Calculated properties

[PBEsol] KAgTe (P63/mmc): calculated Eg = 0.45 eV
[r²SCAN+SOC] chalcopyrite silver aluminium selenide: calculated Eg = 1.75 eV; vs observed: band gap 2.7 eV (powder, diffuse reflectance)
[HSE06] CSiTa2 (Pmn21): calculated Eg = 0.00 eV
[HSE06] Al2GaN4Sc (Pm), (100)-plane biaxial strain: -1.5%: calculated Eg = 4.50 eV
[HSE06] Ge (P43212), +3% biaxial strain in the (001) plane, other dimensions held: calculated Eg = 0.58 eV
[r²SCANh+SOC] Cs2PbS3SeTh (Pm): calculated Eg = 2.53 eV
[HISS] Cd2HgMgTe4 (P-42m), external pressure of 3 GPa: calculated Eg = 1.99 eV
[HISS+SOC] CaLaAgSeTe2 (Cmcm), on the lattice of SrLaAgSeTe2: calculated Eg = 1.71 eV
[r2SCAN] Zr4SiGe7 (Cm): calculated Eg = 0.00 eV
[r2SCAN] MgOSc2Y (P4/mmm): calculated Eg = 0.00 eV
[HSE06] KCN (Pmmn): calculated Eg = 6.96 eV
[WC] GaK2LuO4 (P2/m), keeping the K2LuInO4 lattice: calculated Eg = 1.87 eV
[r²SCAN+rVV10] ZrMo2O8 (C2/c), -2.25% uniaxial strain along [001]: calculated Eg = 3.32 eV
[HSE06] zinc tin phosphide (P-4m2): calculated Eg = 1.34 eV; vs observed: ZnSnP2 (I-42d): band gap 1.66 eV (298 K, direct)
[r2SCAN] F6NiSn (R-3), -2% uniaxial deformation along [0001]: calculated Eg = 3.08 eV
[HSE03] Au2Ga2ScY (P-3m1), keeping the YScCu2Ga2 lattice: calculated Eg = 0.00 eV
[PBE0-1/3] CaKSb (P63/mmc), keeping the KSrSb lattice: calculated Eg = 1.84 eV
[LAK] AsGa6P4Sb (P3m1) (remark: doubtful: so small a gap may close between the k-points): calculated Eg = 0.09 eV
[r²SCANh] Cs2HgSe (Fm-3m): calculated Eg = 2.48 eV
[evGW0@r²SCAN] Rb2AgAsF6 (Fm-3m): calculated Eg = 4.69 eV
[HSE06] AgMoZn2 (P4/mmm): calculated Eg = 0.00 eV
[SCAN] Al2B2GaP5 (Imm2), keeping the GaAl2B2As5 lattice: calculated Eg = 1.02 eV
[DD-r²SCANH] copper aluminum diselenide (Pm), external pressure of 0.5 GPa: calculated Eg = 2.31 eV; vs observed: CuAlSe2 (phase not stated) at ambient pressure: band gap 2.65 eV (110 K, direct, A transition, phase-shift-difference spectroscopy)
[r²SCAN+D3(BJ)-ATM] BeO (P42/mnm): calculated Eg = 8.15 eV; vs observed: BeO (adamantine): band gap 10.5 eV (300 K)